Calculated properties

At the r2SCANh level, ilmenite zinc metastannate shows a theoretical smallest direct gap of 3.28 eV, a density ρ of 6.82 g/cc and an E_hull (compound itself excluded from the hull) of 56 meV/atom. When ZnSnO3 (R-3) is measured, the optical gap is 3.7 eV (at an unstated temperature, by optical absorption).

At the HSE06 hybrid DFT level, BaAg2SnSe4 in I222 shows a theoretical smallest direct gap of 1.12 eV.

At the r2SCAN meta-GGA level, ordered Hf0.75Zr0.25O2 in Pm shows a theoretical smallest direct gap of 3.81 eV.

At the HSE06 hybrid DFT level, K4O(O2) in C2/m shows a theoretical smallest direct gap of 3.68 eV.

According to HSE06 hybrid DFT, LiNbO3 (LN) in P4_2/mnm has a theoretical smallest direct gap of 3.80 eV. When LiNbO3 (R3c) is measured, the smallest direct gap is 3.8 eV (single crystal, optical absorption).

According to r2SCAN+U, CuCrF6 in P2_1/c has a theoretical smallest direct gap of 0.64 eV.

According to HSE06 hybrid DFT, SrHgO2 in P6_3/mmc has a theoretical smallest direct gap of 4.01 eV.

At the HSE06 hybrid DFT level, Rb2HgBr4 in Pbam shows a theoretical smallest direct gap of 3.25 eV.

According to r2SCAN+rVV10, Mn3ScO5H in P-3m1 has a theoretical smallest direct gap of 1.04 eV.

At the r2SCAN+U+rVV10 level, Mn2AsCl in P-3m1 shows a theoretical smallest direct gap of 1.74 eV.

According to HSE06 hybrid DFT, KLiF2 in I-42d has a theoretical smallest direct gap of 8.54 eV, a density ρ of 2.43 g/cc and an E_hull (compound itself excluded from the hull) of 44 meV/atom.

According to HSE06 hybrid DFT, Pt3Se2Br2 in Immm has a theoretical smallest direct gap of 1.82 eV.

At the HSEsol level, CsGaSe2-mC16 shows a theoretical smallest direct gap of 3.55 eV, a density ρ of 4.46 g/cc and an E_hull (compound itself excluded from the hull) of 18 meV/atom.

According to HSE06 hybrid DFT, SnGeS2 in Pmc21 has a theoretical smallest direct gap of 1.74 eV.

According to HSEsol, KNaS in Pnma has a theoretical smallest direct gap of 3.61 eV, a density ρ of 2.14 g/cc and an E_hull (compound itself excluded from the hull) of -23 meV/atom.

At the HSE06 hybrid DFT level, BaYb4O5 in I4/m shows a theoretical smallest direct gap of 0.94 eV.